RPBE predicts that Y2CdSe4 in P3m1, No. 156 (P3m1 order with 25% unlike pairs) (remark: doubtful: it includes the strain energy of another functional's geometry) has an energy relative to the P-6m2 order of 74.83 meV/atom.
PBE gives MgHgZn2Te4 in P-4m2, No. 115 a bulk modulus of 38 GPa.
Experiment gives Ga2O3 (monoclinic beta, C2/m) a formation enthalpy of -1090 kJ/mol, or -2.26 eV/atom. SevenNet-l3i5 (machine-learned potential) gives CaIrO3-type Ga2O3 in Cmcm a formation energy of -1.57 eV per atom.
PET-MAD-S 1.6 (machine-learned potential) gives tetragonal tungsten disilicide (-1.2% uniaxial strain along [001]) an energy relative to the unstrained cell of 2.897 meV/atom and a uniaxial stress, positive in tension of -5.764 GPa.
LDA predicts that AuCuSn8 in C222, No. 21 (+4.5% shear strain between [100] and [001]) has a density of states within about 0.2 eV of the Fermi level of 0.440 states/eV per atom.
PBE predicts that Zr6FeTe2 in P-62m, No. 189 (+3% biaxial strain in the (0001) plane, other dimensions held) has a mean distance to the nearest neighbour of 2.862 Å, a shortest distance from Fe to its first shell of neighbours of 2.626 Å and a longest distance from Fe to its first shell of neighbours of 2.626 Å.
MACE-MPA-0 (machine-learned potential) gives CsRb3Se6 in Cm, No. 8 (-1.5% biaxial strain in the (001) plane) (remark: doubtful: it relaxed to a cell whose proportions differ from the given one's by over 8%) an energy relative to the unstrained cell of 1.208 meV/atom and a mean in-plane stress, positive in tension of -0.327 GPa.
PBEsol predicts that rock-salt titanium carbide has a density of states within about 0.2 eV of the Fermi level of 0.150 states/eV per atom and a mean Fermi velocity of 5.668 10⁵ m/s.
HSE06@PBE gives InAlS3 in R3c, No. 161 a calculated band gap of 2.32 eV.
HSEsol predicts that HgSnCO in R3m, No. 160 has a calculated band gap of 0.23 eV.
PBE predicts that HgZnS2 in P63mc, No. 186 has a mean electron effective mass of 0.06 electron masses.
LDA predicts that ScAlN2 in Pna21, No. 33 (-2.25% biaxial strain in the (100) plane) has a hole mass (harmonic mean over directions) of 0.653 m_e.
MACE-MPA-0 (machine-learned potential) gives RuIr3O8 in R-3, No. 148 (+2% biaxial strain in the (11-20) plane) an energy relative to the unstrained cell of 10.97 meV/atom and a mean in-plane stress, positive in tension of 8.443 GPa.
PBEsol gives In3Te4 in Fd-3m, No. 227 a formation energy of -0.20 eV per atom.
r2SCAN predicts that Sc4Ir7Co in C2/m, No. 12 (+0.8% uniaxial strain along [001]) has a density of states within about 0.4 eV of the Fermi level of 0.778 states/eV per atom.
PET-OMat-S (machine-learned potential) gives Al2PAs in P-4m2, No. 115 a shear modulus (Hill average) of 42.58 GPa, a Young's modulus (Hill average) of 107.1 GPa, an elastic constant C11 of 139.3 GPa, an elastic constant C12 of 28.21 GPa, an elastic constant C13 of 54.17 GPa and an elastic constant C33 of 112.7 GPa.
PBEsol predicts that ZrTa2Nb3N6 in C2/m, No. 12 has a calculated band gap of 0.00 eV.
AM05 predicts that Sc2InGaS6 in P-3m1, No. 164 has a formation energy of -1.07 eV per atom.
MACE-MPA-0 (machine-learned potential) gives RuNiSi2 in P21, No. 4 (+1% uniaxial strain along [010]) an energy relative to the unstrained cell of 0.760 meV/atom and a uniaxial stress, positive in tension of 1.985 GPa.
SevenNet-l3i5 (machine-learned potential) gives MgCdZn2O4 in P1, No. 1 (P1 order with 73% unlike pairs) a shear modulus (Hill average) of 33.57 GPa, a Young's modulus (Hill average) of 91.72 GPa, a highest zone-centre vibration of the computed cell of 559.8 cm⁻¹ and an energy relative to the Cm order of -10.66 meV/atom.
PET-OMat-S (machine-learned potential) gives Ba2ZrTiO6 in Pmm2 (-1.6% uniaxial strain along [100]) an energy relative to the unstrained cell of 2.782 meV/atom and a uniaxial stress, positive in tension of -3.863 GPa.
PBEsol gives WC-type niobium nitride in P-6m2, No. 187 (+3% biaxial strain in the (0001) plane, other dimensions held) a density of states within about 0.2 eV of the Fermi level of 0.137 states/eV per atom, an energy relative to the unstrained cell of 45.20 meV/atom and a mean in-plane stress, positive in tension of 21.46 GPa.
PBEsol gives Nb4C3Hf in P63/mmc, No. 194 (-1.5% biaxial strain in the (0001) plane) a volume of 13.1 Å³ per atom.
PBEsol gives SiGa in P63mc, No. 186 a formation energy of 0.30 eV per atom.
r2SCAN predicts that MnFe2Pt3Ni6 in Pmm2, No. 25 (+4.5% shear strain between [001] and [100]) has a density of states within about 0.4 eV of the Fermi level of 0.510 states/eV per atom, a spin polarisation near the Fermi level of -40.33 % and a largest spin moment on one atom of 3.711 μB.
r2SCAN gives VMo3N4 in P-3m1, No. 164 (+2% biaxial strain in the (0001) plane) a volume of 10.0 Å³ per atom.
In experiments on Fe0.5Ni0.5 (alloy, Fm-3m), the ordered moment is 2.54 μB (single crystal, for Fe, 300 K, disordered, neutron scattering). PBEsol gives FeNi in R-3m, No. 166 a density of states within about 0.2 eV of the Fermi level of 0.887 states/eV per atom, a mean Fermi velocity of 3.515 10⁵ m/s, a spin polarisation near the Fermi level of -48.89 % and a largest spin moment on one atom of 2.433 μB.
LAK gives GaB2Sb3 in Cc, No. 9 a calculated band gap of 0.75 eV.
PBEsol gives zinc metavanadate (ZnV2O6) in C2, No. 5 (+2.25% biaxial strain in the (001) plane) (remark: doubtful) a lattice constant a of 10.12 Å, a density of 3.528 g/cm³, a longest distance from Zn to its first shell of neighbours of 1.937 Å and a strain normal to the (001) plane of -0.931 %.
MACE-MPA-0 (machine-learned potential) gives MgZn4CdS6 in C2, No. 5 a bulk modulus of 65 GPa.
PBEsol predicts that Zr4C3N in R-3m, No. 166 (-0.75% biaxial strain in the (0001) plane) has a volume of 12.4 Å³ per atom.
PBE+U gives Ca2FeNi3O8 in Pc, No. 7 a volume of 11.8 Å³ per atom.